Calculated properties

* hexagonal close-packed rhenium, -1.6% strain applied along the [1-100] axis: GGA-PBE volume 15 Å^3/atom; vs experimental value: unstrained Re (P63/mmc): volume 14.71 Å³/atom (diffraction)
* CuAl5 (R-3c, no. 167): GGA-PBE volume 16 Å^3/atom
* NiMn (R-3m, no. 166), ε_biax = +3% in the (0001) plane: MACE-MPA-0 (machine-learned potential) volume 12 Å^3/atom; vs experimental value: unstrained NiMn (P4/mmm): volume 11.89 Å³/atom (diffraction)
* In2Ga3Sb3N8 (Pm, no. 6): PET-OMAD-S (machine-learned potential) volume 15 Å^3/atom
* K2As2SnS6 (P-3, no. 147), -1.5% strain applied along the [11-20] axis: GGA-PBE volume 27 Å^3/atom; vs experimental value: unstrained K2As2SnS6 (P-3): volume 25.59 Å³/atom (293 K, diffraction)
* corundum-type chromia: GGA-PBEsol volume 9 Å^3/atom; vs experimental value: volume 9.64 Å³/atom (diffraction)
* RuAl2 (I4/mmm, no. 139), +1% strain applied along the [100] axis: GGA-PBE volume 14 Å^3/atom
* HfNbO4 (P-4m2): GGA-PBEsol volume 11 Å^3/atom
* CoNi3Si4 (Pm, no. 6): GFN1-xTB (tight binding) volume 13 Å^3/atom
* ZrWGe4 (P2, no. 3), ε_biax = +0.5% in the (001) plane: GGA-PBE volume 17 Å^3/atom
* cubic perovskite lead metastannate, at 4 GPa: GGA-PBEsol volume 13 Å^3/atom; vs experimental value: PbSnO3 (Fd-3m) at ambient pressure: volume 15.39 Å³/atom (diffraction)
* CuGaCl4 (Cmmm, no. 65), at 4 GPa: GGA-PBEsol volume 19 Å^3/atom; vs experimental value: CuGaCl4 (P-42c) at ambient pressure: volume 24.90 Å³/atom (288 K, diffraction)
* Mg4SnZnO6 (P2/m, no. 10): GGA-PBEsol volume 11 Å^3/atom
* SrZrCo4Ge4 (C2/m), +0.75% biaxial strain in the (010) plane: GGA-PBEsol volume 15 Å^3/atom
* MgHg3O4 (P3m1): r²SCAN volume 16 Å^3/atom
* EuCuP (P63/mmc, no. 194): PET-OMat-S (machine-learned potential) volume 20 Å^3/atom
* ordered BaHf0.5Zr0.5P2 (P4mm, no. 99), ε_biax = -1% in the (001) plane: PET-OMAD-S (machine-learned potential) volume 27 Å^3/atom
* TaSi4C5 (P3m1, no. 156): PET-MAD-S 1.6 (machine-learned potential) volume 11 Å^3/atom
* NiAs-type PtSb: PET-OMat-S (machine-learned potential) volume 21 Å^3/atom; vs experimental value: volume 20.20 Å³/atom (diffraction)
* hafnium nitride (HfN) (P63mc, no. 186): GGA-PBEsol volume 15 Å^3/atom; vs experimental value: HfN (Fm-3m): volume 11.53 Å³/atom (diffraction)
* wurtzite aluminum nitride, ε_biax = -0.8% in the (10-10) plane: CHGNet 0.3.0+D3(BJ) (machine-learned potential) volume 10 Å^3/atom; vs experimental value: unstrained AlN (P63mc): volume 10.43 Å³/atom (diffraction)
* AgIn2 (R-3m): AM05 volume 22 Å^3/atom; vs experimental value: AgIn2 (I4/mcm): volume 22.17 Å³/atom (diffraction)
* Sc2GeSiO7 (Cm): r²SCAN volume 12 Å^3/atom
* B20 PtAl, at 4 GPa: MEAM (force field) volume 14 Å^3/atom